Calculated properties

Compound; Space group; System; Theory; Remark; Result; measured
AlOCl; Pmmn; -; r2SCANh; -; volume 15.3 Å³/atom; volume = 16.71 Å³/atom (diffraction)
Nd₃Ga₃Ge₂O₁₀S₃; No. 190; -; r2SCAN+D4; -; volume 15.2 Å³/atom; -
KIn(TeO3)2; Pnma; -; BEEF-vdW; -; heat of formation -1.37 eV atom⁻¹; -
C15 ScCo₂; -; -; BLYP; -; "Sc spin moment 0.22 μB; Co spin moment 1.07 μB"; -
OsO2; P42/mnm; -; LDA; -; heat of formation -1.27 eV atom⁻¹; formation enthalpy = -1.02 eV/atom (298 K)
cubic BaZrO₃; -; based on the r2SCAN crystal structure; RPA; -; binding energy per atom relative to free atoms 6.61 eV atom⁻¹; -
KGaSnSe₄; No. 23; -; r2SCAN+rVV10; -; binding energy per atom relative to free atoms 3.43 eV atom⁻¹; -
TiCl4; P21/c; -; r2SCANh; -; "a-axis length 9.924 Å; lattice parameter b 6.635 Å; c lattice constant 9.946 Å; ∠(a, c) 102.04 degrees"; -
corundum-type Mg₄Ta₂O₉; -; -; r2SCAN; -; low-frequency dielectric constant 11.7; static permittivity = 11.5 (corundum-type, ceramic, at microwave frequencies)
bixbyite In₂O₃; -; -; revPBE+D3; of the electrons alone, at long wavelengths; "refractive index n 2.20; optical anisotropy Δn 0.000"; refractive index = 2.05 (298 K, at photon energy near the band gap)
pyrochlore La₂Hf₂O₇; No. 227; -; r2SCAN, corrected for spin-orbit coupling; -; heat of formation -3.85 eV atom⁻¹; -
AuCu3-type LuPt₃; -; -; PBE0; -; a-axis length 4.049 Å; a = 4.027 Å (diffraction)